First-principles data

Crystal & Space group & System & Method & Cell volume per atom [Å3/atom] & experiment \\
\hline
B2 nitinol & - & at 9 GPa & MEAM (force field) & 12 & TiNi (P21/m) at ambient pressure: volume 13.70 Å³/atom (diffraction) \\
WMo3N4 & P63mc & at 5 GPa & r2SCAN+SOC & 10 & - \\
Sc2InAlO6 & R3 & - & DFT (PBEsol) & 11 & - \\
Ce3InO & Pm-3m & - & MACE-MPA-0 (machine-learned potential) & 24 & - \\
K2NaAlF6 & Fm-3m & +1.5% biaxial strain in the (111) plane & PBE+D3 & 14 & unstrained K2NaAlF6 (Fm-3m): volume 13.36 Å³/atom (diffraction) \\
cubic gallium arsenide & - & +1.5% uniaxial strain along [110] & DFT (PBE) & 24 & unstrained GaAs (F-43m): volume 22.59 Å³/atom (diffraction) \\
vacancy-ordered double perovskite cesium hexachlorotungstate(IV) & - & - & SevenNet-l3i5 (machine-learned potential) & 33 & volume 29.87 Å³/atom (293 K, diffraction) \\
SnTiS2Te2 & Pm & - & DFT-LDA & 25 & - \\
rock-salt cesium iodide & - & - & PET-MAD-S 1.6 (machine-learned potential) & 59 & CsI (Pm-3m): volume 47.62 Å³/atom (diffraction) \\
defect chalcopyrite CdIn2Te4 & I-4 & - & DFT-LDA & 33 & volume 34.10 Å³/atom (diffraction) \\
MgCu2-type ZrV2 & - & - & PET-OMat-S (machine-learned potential) & 17 & volume 17.01 Å³/atom (diffraction) \\
SnGeSi3 & R3m & - & DFT (PBEsol) & 23 & - \\